Calculated properties

At the PET-OMat-S (machine-learned potential) level, ordered RuGe0.25Si0.75 (space group R3, #146) shows a volume of 13.6 Å³ per atom. At the PET-MAD-S 1.6 (machine-learned potential) level, TaNbCN (space group P3m1, #156) (at 5 GPa) shows a volume of 10.7 Å³ per atom. At the PBE level, Sn2CSi5 (space group Cmm2, #35) shows a volume of 20.9 Å³ per atom. According to r2SCAN, antifluorite Li2Se (space group Fm-3m) has a volume of 18.1 Å³ per atom. When it is measured, the volume is 18.05 Å³/atom (diffraction). According to SevenNet-0 (machine-learned potential), stishovite (silica) (space group P42/mnm, #136) has a volume of 8.0 Å³ per atom. As measured, it has a volume of 7.77 Å³/atom (diffraction). According to GFN1-xTB (tight binding), ordered Sn0.25Ge0.75 (space group P-3m1, #164) (biaxial ε∥ = +0.8%, (0001) plane) has a volume of 26.6 Å³ per atom. At the r2SCAN level, pyrochlore bismuth stannate (space group Fd-3m, #227) shows a volume of 13.6 Å³ per atom. According to MACE-MPA-0 (machine-learned potential), GaAlN2 (space group Pmn21) (+3% biaxial strain in the (100) plane) has a volume of 11.7 Å³ per atom. At the PBE+U level, NaMnWO4 (space group P4122) shows a volume of 13.1 Å³ per atom. According to LDA, HfW2ZrN2 (space group P4mm) has a volume of 13.0 Å³ per atom. At the revPBE+D3(BJ) level, ordered In1.5Al1.5NAs2 (space group P3m1, #156) shows a volume of 20.7 Å³ per atom. At the PET-OMat-S (machine-learned potential) level, Pd3Ni4Ge4Si (space group I4mm, #107) shows a volume of 14.1 Å³ per atom. At the PBEsol level, ordered Sn1.5Ge1.5N4 (space group R3, #146) shows a volume of 13.0 Å³ per atom. According to PBE, Ni4Ge8Si (space group I41/a, #88) has a volume of 16.6 Å³ per atom. According to PBEsol, ordered Hf0.5Zr0.5O2 (space group Pc, #7) has a volume of 11.5 Å³ per atom. At the PBE level, TaNbO5 (space group I4mm, #107) shows a volume of 19.0 Å³ per atom. According to PBE+U, Gd2La3Ir2 (space group C2/c) has a volume of 29.5 Å³ per atom. At the r2SCAN+D3(BJ) level, NaHHf2O5 (space group Cm) shows a volume of 12.5 Å³ per atom. At the revPBE level, CuAu-type NaBi shows a volume of 30.1 Å³ per atom. At the PBEsol level, NbSiC2 (space group P63mc, #186) shows a volume of 12.2 Å³ per atom. At the PET-OMat-S (machine-learned potential) level, MgZnO2 (space group P-4m2) (+0.75% biaxial strain in the (001) plane) shows a volume of 12.4 Å³ per atom. At the rigid-ion Morse (force field) level, CaZnO2 (space group R-3m, #166) (R3m-ordered, unlike-pair fraction 50%) shows a volume of 11.3 Å³ per atom. According to LDA, sodium hexachlorotitanate (space group Fm-3m, #225) has a volume of 22.0 Å³ per atom. At the MACE-MPA-0 (machine-learned potential) level, ordered ZnSi0.5Ge0.5Sb2 (space group Pc, #7) shows a volume of 28.9 Å³ per atom.